| Compound | Space group | System | Method | Remark | Volume [Å³/atom] | observed |
|---|---|---|---|---|---|---|
| CaRuO2S | P4/mmm, No. 123 | - | MACE-MPA-0 (machine-learned potential) | - | 15.7 | - |
| LaYLu2O6 | P4/mmm, No. 123 | - | MACE-MPA-0 (machine-learned potential) | - | 14.9 | - |
| SiO2 | Ima2, No. 46 | +1% biaxial strain in the (001) plane | revPBE+D3 | doubtful: it relaxed to a cell whose proportions differ from the given one's by over 8% | 17.0 | unstrained SiO2 (P3121): volume = 12.56 Å³/atom (diffraction) |
| macedonite (PbTiO3) | - | - | MACE-MPA-0 (machine-learned potential) | doubtful: it relaxed to a cell whose proportions differ from the given one's by over 8% | 14.4 | volume = 12.67 Å³/atom (158 K, diffraction) |